DFT results

Crystal; Symmetry; Method; Remark; top zone-centre optical mode [cm^-1]; experimental value
CrNbO4 (chromium niobate); P2/c; r2SCAN+U; without LO-TO splitting; 803; -
Nb4BiNaO4F16; C2; r2SCANh; without LO-TO splitting; 1009; -
LiMgTiNbO6; R3; r2SCANh; without LO-TO splitting; 795; -
LiAlC2N4; I-42d; B3LYP; without LO-TO splitting; 2314; -
CrAl19O30; P1; r2SCAN+U; without LO-TO splitting; 888; -
ZnHgSi2As3P; P1; r2SCANh; without LO-TO splitting; 464; -
GaInCdGeN4; Pc; r2SCANh; without LO-TO splitting; 757; -
SnTiF6; P1; r²SCAN; without LO-TO splitting; 649; -
Nb2Ti2Zn2CaO12; R-3; HSE; without LO-TO splitting; 771; -
27R-SiC; R3m; r2SCANh; without LO-TO splitting; 978; SiC (3C (zinc blende), F-43m): highest zone-centre phonon = 797.5 cm⁻¹ (292 K, FTIR reflectance)
SnNa2GeI3Br3; R3; r2SCAN+rVV10; without LO-TO splitting; 168; -
ScYLiNaSeS3; R3m; r²SCAN; without LO-TO splitting; 357; -
Al7O3(PO4)5; C2; r²SCAN; without LO-TO splitting; 1239; -
Zn3Hg2S5; Imm2; r2SCANh; without LO-TO splitting; 328; -
ScCaB3O7; Cmm2; r²SCAN; without LO-TO splitting; 1164; -
CoGeNb2O8; C2/m; r2SCAN+U; without LO-TO splitting; 832; -